| Formula | Symmetry | System | Functional | Remark | Result | expt. |
|---|---|---|---|---|---|---|
| rhombohedral CrCaF6 | #148 | - | r2SCAN | - | C44 31.16 GPa; maximum spin magnetic moment on a single atom 1.724 μ_B; Poisson's ratio (Hill) 0.031; v_L (polycrystal) 3.317 km s⁻¹; aggregate shear-wave velocity V_S 2.307 km s⁻¹; Debye temperature from elastic constants 307.5 K | - |
| Mo3VS2Se6 | Pm | +2.4% biaxial strain in the (001) plane, other dimensions held | r2SCAN+D3(BJ) | - | average nearest-neighbor distance ⟨d_NN⟩ 2.484 Å; minimum first-shell coordination distance d_min of V 2.479 Å; distance from V to its farthest first-shell neighbor 2.503 Å | - |
| triclinic Ge4RuP4 | #1 | uniaxially strained by -1.5% along [100] | MACE-MPA-0+D3(BJ) (machine-learned potential) | - | E_strained − E_unstrained 1.137 meV per atom; tension-positive uniaxial stress -1.337 GPa | - |
| HfZrNi2Au2Al2 | P3m1 | - | HSE06 | - | DOS within ~0.2 eV of E_F 0.344 states/eV per atom | - |
| tetragonal MnCu4Te4 | #121 | - | SCAN | - | net magnetic moment μ 0.40 μB/atom | - |
| monoclinic Be2Si2P3As | #6 | P1 site ordering, fraction of unlike pairs = 50% | PET-OMat-S+D3(BJ) (machine-learned potential) | - | aggregate shear-wave velocity V_S 4.529 km s⁻¹; Debye temperature from elastic constants 583.2 K | - |
| orthorhombic CrMo6Ti | #65 | - | PBEsol | - | mean atomic volume 14.8 A^3/atom | - |
| RbMnAs | P4/nmm | - | PBEsol+SOC | - | net magnetic moment μ 0.00 μB/atom | - |
| rock-salt InN | Fm-3m | - | SevenNet-l3i5 (machine-learned potential) | - | mean atomic volume 13.1 A^3/atom | InN (P63mc): volume = 15.39 Å³/atom (diffraction) |
| Hf2CBi | P63/mmc | - | PBEsol | - | formation energy per atom -0.67 eV atom⁻¹ | - |
| monoclinic C6H10F6N2Si | #13 | - | r2SCAN+D3(BJ) | - | calculated E_g 4.71 eV | - |
| orthorhombic Zn3Mg2S2Se3 | #44 | - | r2SCAN | - | Debye temperature from elastic constants 295.8 K | - |
| rhombohedral VMgN2 | #166 | magnetic moments reversed on every other (10-11) plane | HISS | doubtful: the run may have ended in a false, metastable or unconverged electronic or spin state | calculated E_g 1.33 eV | - |
| rhombohedral Ge4SnS2Se3 | #166 | - | LAK | doubtful: it includes the strain energy of another functional's geometry | formation energy per atom -0.06 eV atom⁻¹ | - |
| monoclinic PtPdGe2S6 | #8 | - | r2SCAN+rVV10 | - | avg. NN distance at the Ge site (4 neighbors) 2.236 Å | - |
| tetragonal SnBa4F10 | #87 | - | PET-MAD-S 1.6 (machine-learned potential) | - | C44 26.26 GPa; Poisson's ratio (Hill) 0.323; v_L (polycrystal) 4.454 km s⁻¹; aggregate shear-wave velocity V_S 2.276 km s⁻¹; Debye temperature from elastic constants 284.4 K | - |
| orthorhombic Ni7PtCoFe3 | #47 | biaxial ε_∥ = +1%, (001) plane | EAM (force field) | - | mean atomic volume 11.3 A^3/atom | - |
| cubic SiC2N4 | #224 | biaxial ε_∥ = +1.2%, (111) plane | HSE06 | - | a 6.627 Å; density ρ 1.235 g cm⁻³; average nearest-neighbor distance ⟨d_NN⟩ 1.267 Å; minimum first-shell coordination distance d_min of C 1.199 Å; distance from C to its farthest first-shell neighbor 1.199 Å; (111) out-of-plane strain -2.829 % | - |
| monoclinic FeAlNa2O4 | #10 | - | r2SCAN | - | calculated E_g 1.44 eV | - |
| trigonal Rh2YMgGe2 | #164 | - | r2SCAN+SOC | - | mean atomic volume 17.4 A^3/atom | - |
| monoclinic Ag2MgSiS2Se2 | #5 | - | HSE06 | - | formation energy per atom -0.68 eV atom⁻¹ | - |
| Ti6Co5Fe | Immm | - | PBEsol | - | formation energy per atom -0.42 eV atom⁻¹ | - |
| orthorhombic In2Ba2O5 | - | uniaxially strained by -2% along [010] | HSE06 | - | calculated E_g 2.15 eV | In2Ba2O5 (Ima2): optical gap = 2.94 eV (at an unstated temperature, by diffuse reflectance spectroscopy, on a polycrystal) |
| rhombohedral Zr2BiKO6 | #146 | - | optB88-vdW | - | mean atomic volume 14.5 A^3/atom | - |
| monoclinic Al4ScYN6 | #6 | uniaxially strained by -1.2% along [001] | LDA | - | calculated E_g 1.12 eV | - |
| monoclinic CoRu4WTa2 | #12 | - | PET-OMat-S (machine-learned potential) | - | formation energy per atom -0.09 eV atom⁻¹ | - |
| SrBa3Au4 | P3m1 | - | r2SCAN | - | mean atomic volume 40.3 A^3/atom | - |
| Ga4P3N | Pm-3m | on the lattice of Ga4As3N | PBEsol | doubtful | DOS within ~0.2 eV of E_F 0.524 states/eV per atom | - |
| Mn3ZnGe2 | P6/mmm | - | SevenNet-0 (machine-learned potential) | - | formation energy per atom -0.03 eV atom⁻¹ | - |
| tetragonal CS2 | #136 | P = 2 GPa | r2SCAN+rVV10 | - | mean atomic volume 22.0 A^3/atom | - |
| Sn2Pb2HgS5 | Cm | - | r2SCAN | - | calculated E_g 0.45 eV | - |
| triclinic Zn2MgCaSe4 | #1 | - | MACE-MPA-0 (machine-learned potential) | - | mean atomic volume 27.8 A^3/atom | - |